DFT results

| crystal | symmetry | experiment | method | result |
|---|---|---|---|---|
| silver zinc indium sulfide AgZn2InS4 | No. 7 | - | hybrid DFT (HSE06) | computed least direct gap 2.25 eV |
| TlSe-type TlInSe2 | - | smallest direct gap = 1.36 eV (TlSe type, single crystal, forbidden direct transition fit, optical absorption) | hybrid DFT (HSE06) | computed least direct gap 1.21 eV |
| sodium lithium sulfide NaLiS | No. 216 | - | r2SCANh | computed least direct gap 4.33 eV; density 1.76 g/cm³ |
| CuVCl4 | I-4 | - | DFT-PBE | computed least direct gap 0.92 eV |
| Cu3PSe4 | No. 31 | band gap = 1.35 eV (optical band gap) | hybrid DFT (HSE06) | computed least direct gap 1.13 eV |
| Mn2TlAsTe | No. 107 | - | DFT (r2SCAN) | computed least direct gap 1.10 eV |
| Pb2ZrTiO6 | R3m | - | hybrid DFT (HSE06) | computed least direct gap 3.86 eV |
| cesium platinum telluride Cs6PtTe2 | No. 71 | - | DFT-PBE | computed least direct gap 1.77 eV |